r²SCAN+rVV10 gives Ta2O5 [Cmmm] (+2% uniaxial strain along [010]) a calculated minimum direct band gap of 3.314 eV. Experiment gives unstrained Ta2O5 (Amm2) a band gap of 4.0 eV (powder, diffuse reflectance).
PBEsol0 gives Zn2NCl [P3m1] a calculated minimum direct band gap of 1.622 eV. When Zn2NCl (Pna21) is measured, the band gap is 3.21 eV.